MnNbB (Fmmm, No. 69) was studied in GGA-PBE, where its magnetic moment per atom equals 0.3 Bohr magnetons per atom.
Within revTPSS, NiPdCoFe (Pmmm, No. 47) is found to have a magnetic moment per atom of 1.4 Bohr magnetons per atom. In the lab, NiPdCoFe (alloy, Fm-3m) shows a saturation moment per atom of 1.453 μB (50 K, isothermal magnetization).
Within mBJ, AlSbFe₂O₆ (R3, No. 146) is found to have a magnetic moment per atom of 0.0 Bohr magnetons per atom.
Cs2Cu2Cl3Br3 (Cm) was studied in LDA, where its magnetic moment per atom equals 0.0 Bohr magnetons per atom.
Within HSE, rhombohedral BFO (R3c, No. 161) (-2.25% isotropic strain within the (0001) plane) is found to have a magnetic moment per atom of 0.0 Bohr magnetons per atom. When BiFeO3 (perovskite) is measured, the saturation moment per atom is 0.01 μB (in a saturating field, 5 K, weak ferromagnetism of canted antiferromagnet, epitaxial film, SQUID magnetometry).
Within r²SCAN, Fe₂ScKO₄ (P4/mmm, No. 123) is found to have a magnetic moment per atom of 0.9 Bohr magnetons per atom.
Sc3Co2Si3 (Cmcm) was studied in GGA-PBE, where its magnetic moment per atom equals 0.0 Bohr magnetons per atom.
Within WC, TiVO4 (P-421m) is found to have a magnetic moment per atom of 0.2 Bohr magnetons per atom.
CoNb (P-6m2, No. 187) was studied in LDA (VWN), where its magnetic moment per atom equals 0.3 Bohr magnetons per atom.
Al₂Pt₄CoMn (R-3m, No. 166) was studied in LDA, where its magnetic moment per atom equals 0.7 Bohr magnetons per atom.
WVSe₄ (P-6m2, No. 187) was studied in rev-vdW-DF2, where its magnetic moment per atom equals 0.1 Bohr magnetons per atom.
Co₆TaTi (P4/mmm, No. 123) (+4.5% isotropic strain within the (100) plane) was studied in GGA-PBEsol, where its magnetic moment per atom equals 0.6 Bohr magnetons per atom.
Within PBE0, manganous pyrophosphate (Mn₂P₂O₇) (C2/m, No. 12) (C2/m starting geometry) is found to have a magnetic moment per atom of 0.9 Bohr magnetons per atom.
Fe₂Rb₃CsO₅ (C2/c, No. 15) was studied in PBE+U, where its magnetic moment per atom equals 0.0 Bohr magnetons per atom.
Within r²SCAN, SnEuN₂ (P3m1, No. 156) (-0.8% isotropic strain within the (0001) plane) is found to have a magnetic moment per atom of 1.7 Bohr magnetons per atom.
RuTiSr₂O₆ (P4/mmm, No. 123) was studied in LDA (remark: doubtful), where its magnetic moment per atom equals 0.0 Bohr magnetons per atom.